{"compound": "chalcopyrite silver aluminium selenide", "method": "DFT-PBE", "volume [Å³/atom]": 25.3, "measured": "volume 23.83 Å³/atom (diffraction)"}
{"compound": "ordered Si0.5Ge0.5O2", "space_group": "I41md", "system": "+1% strain applied along the [001] axis", "method": "DFT-PBEsol", "volume [Å³/atom]": 8.7}
{"compound": "Ru2 Ta1 Ti1", "space_group": "P4/mmm", "system": "+1% (001) biaxial strain", "method": "PET-MAD-S 1.6 (machine-learned potential)", "volume [Å³/atom]": 15.4}
{"compound": "Ag2 F5 Li1 Na2", "space_group": "Imm2", "system": "under 12 GPa", "method": "PET-OMat-S (machine-learned potential)", "volume [Å³/atom]": 11.4}
{"compound": "Al1 Co2 Pb2", "space_group": "P-3m1", "system": "+2% (0001) biaxial strain", "method": "DFT-PBE", "volume [Å³/atom]": 20.3}
{"compound": "TiTaSi4", "space_group": "F222", "system": "at 16 GPa", "method": "DFT-PBE", "volume [Å³/atom]": 13.3}
{"compound": "Co2 Fe3", "space_group": "Fmmm", "system": "+2.25% (001) biaxial strain", "method": "PET-OMat-S (machine-learned potential)", "volume [Å³/atom]": 11.7}
{"compound": "Bi1 Ga1 Sn1 Te4", "space_group": "R3m", "method": "rev-vdW-DF2", "volume [Å³/atom]": 31.1}